DFT results

Ag2HgSiS3Se (space group No. 8) by HSE06 hybrid DFT -> lattice constant a 8.013 Å, unit-cell parameter b 7.917 Å, c 7.089 Å, mass per unit volume 5.508 g/cm3, mean nearest-neighbour distance 2.316 Å, lattice angle β of the conventional cell 123.8 deg
KAgF6 (space group R-3m), Au substituting for Ag, 1 in 4 by HSE06 hybrid DFT (remark: doubtful: it includes the strain energy of another functional's geometry) -> substitutional energy -1.99 eV
Mg5Ta3N8 (space group No. 166), neutral V_Ta center, 32-site supercell, all Δμ = 0 relative to the elemental phases by MACE-MPA-0 (machine-learned potential) -> E_f 8.47 eV
Sr2RhAuN (space group No. 123), O_N center, site fraction 1/6 by r2SCAN+SOC -> near-Fermi-level density of states (DOS, window half-width ≈ 0.4 eV) 0.378 states/eV per atom
elpasolite Cs2NaTbCl6 by HSEsol (remark: doubtful) -> calculated largest gap near EF 6.202 eV; vs measured: Cs2NaTbCl6 (Fm-3m): optical gap 5.08 eV (nanostructure, UV-vis absorption)
ilmenite NiTiO3 (space group R-3), P substituting for O, 1 in 24 by r2SCAN meta-GGA (remark: not the ground state) -> total magnetic moment per cell 15 Bohr magnetons, maximum site-projected spin moment 1.667 Bohr magnetons
lithium orthoniobate (space group No. 139), (100) facet, t_film = 10.2 Å by HSE06 hybrid DFT -> mean nearest-neighbour distance 1.945 Å, film thickness (nucleus to nucleus) 9.373 Å, minimum atomic pair distance r_min 1.828 Å
NiCu2Si (space group No. 119), (100) facet, t_film = 3.6 Å by HSE06 hybrid DFT (remark: doubtful) -> near-Fermi-level density of states (DOS, window half-width ≈ 0.2 eV) 0.280 states/eV per atom
CrAu8 (space group No. 139), Pd_Au center (next to 10 Au and 2 Cr), site fraction 1/24 by MS-PBEl (remark: doubtful: it includes the strain energy of another functional's geometry) -> substitutional energy -0.35 eV
IrZn2Ge (space group No. 194) by r2SCAN+rVV10 -> calculated energy band gap 0.00 eV
Ta2Pd (space group No. 129), neutral V_Ta center (next to 1 Pd and 13 Ta), tantalum-rich, 24 atoms/cell by PET-OMAD-S (machine-learned potential) -> E_f 3.33 eV
Zn2Ga2Al3 (space group C2/m), (100) surface, 5.7 Å film by r2SCAN meta-GGA -> surface energy σ 0.74 J m-2
Heusler MnCo2Si (space group No. 225), In_Mn center, site fraction 1/8 by r2SCAN+rVV10 -> near-Fermi-level density of states (DOS, window half-width ≈ 0.4 eV) 0.322 states/eV per atom, total magnetic moment per cell 36.01 Bohr magnetons, maximum site-projected spin moment 3.199 Bohr magnetons
InGa5As4Sb2 (space group No. 156), neutral V_Ga center (site 2 of 5), 36-site supercell, all Δμ = 0 relative to the elemental phases by r2SCAN meta-GGA (remark: doubtful) -> E_f 2.22 eV
CuAlF6 (space group R-3), (11-20) surface, 4.8 Å film by LDA+U -> calculated lowest direct bandgap 0.964 eV
CaAgAsO4 (space group No. 82), neutral Ag_As center, supercell of 28 atoms by HSE12 -> calculated largest gap near EF 2.160 eV, calculated highest occupied to lowest unoccupied eigenvalue gap 1.010 eV
PrNi2In (space group No. 51) by HSE06 hybrid DFT -> calculated energy band gap 0.00 eV
Bi2Sb2S3Te3 (space group No. 6) by r2SCAN+D3(BJ) -> effective mass of electrons 0.19 m₀
Ir2Si (space group No. 62) by TM -> near-Fermi-level density of states (DOS, window half-width ≈ 0.4 eV) 0.482 states/eV per atom
Y4RuNi3 (space group P4/mmm) by DFT (PBEsol) -> ΔHf -0.35 eV/atom
Ti2NAs (space group P63/mmc), Bi substituting for Ti, 1 in 16 by HSE06 hybrid DFT -> near-Fermi-level density of states (DOS, window half-width ≈ 0.4 eV) 0.310 states/eV per atom
Ga2Al3P4Sb (space group No. 44), S_P center (site 3 of 4), site fraction 1/12 by TM (remark: doubtful: it includes the strain energy of another functional's geometry) -> substitutional energy 0.26 eV
Pt2Ni3Al5 (space group No. 123), neutral V_Ni center (14-fold site), 40-site supercell, all Δμ = 0 relative to the elemental phases by PET-OMat-S (machine-learned potential) -> E_f 1.14 eV
niobium monoxide (space group No. 221), Rh_Nb center, site fraction 1/12 by DFT (PBEsol) -> near-Fermi-level density of states (DOS, window half-width ≈ 0.4 eV) 0.432 states/eV per atom, spin polarization P close to the Fermi level -4.04 %, total magnetic moment per cell 1.006 Bohr magnetons, maximum site-projected spin moment 0.738 Bohr magnetons